Computed values

VFePt<sub>3</sub>Ni<sub>3</sub> intermetallic (space group P-4m2, #115); PET-OMat-S (machine-learned potential); bulk modulus 204 GPa
copper palladium nitride Cu<sub>3</sub>PdN (space group Pm-3m, #221); PBE; bulk modulus 169 GPa
Ag<sub>5</sub>CoSn<sub>2</sub> intermetallic (space group Pmm2, #25); MACE-MPA-0 (machine-learned potential); bulk modulus 75 GPa
InGaSSe (space group P-6m2, #187); PET-OMAD-S+D3(BJ) (machine-learned potential); bulk modulus 38 GPa
TaSi<sub>4</sub>C<sub>5</sub> (space group P3m1, #156); GFN1-xTB (tight binding); bulk modulus 184 GPa
CsCl-type LiAg; PBE+D3(BJ); bulk modulus 56 GPa
SnSiN2O (space group Cc); PBE; bulk modulus 74 GPa
HfTiSiGe (space group Pmma, #51); MACE-MPA-0 (machine-learned potential) (remark: doubtful); bulk modulus 127 GPa
Ti4AlC2As (space group P-6m2); MACE-MPA-0 (machine-learned potential); bulk modulus 152 GPa
Rb2Ba3Sr3 (space group R3m); SevenNet-0 (machine-learned potential); bulk modulus 17 GPa
Sr<sub>4</sub>Pb<sub>3</sub> intermetallic (space group I-43d, #220); PET-OMat-S (machine-learned potential); bulk modulus 25 GPa
molybdenum tin sulfide MoSn<sub>3</sub>S<sub>8</sub> (space group R-3m, #166); PET-MAD-S 1.6 (machine-learned potential); bulk modulus 41 GPa
InBAsSb (space group P3m1, #156); PET-MAD-S 1.6 (machine-learned potential); bulk modulus 67 GPa
ε-FeSi-type nickel monosilicide; BLYP; bulk modulus 151 GPa [expt.: bulk modulus = 161 GPa (powder, diamond anvil cell XRD at room temperature)]
lithium iron oxide Li<sub>2</sub>FeO<sub>2</sub> (space group Immm, #71); MACE-MPA-0 (machine-learned potential) (remark: doubtful: it relaxed to a cell whose proportions differ from the given one's by over 8%); bulk modulus 78 GPa
gallium aluminum phosphide GaAl<sub>4</sub>P<sub>5</sub> (space group Cm, #8); PET-OMAD-S+D3(BJ) (machine-learned potential); bulk modulus 87 GPa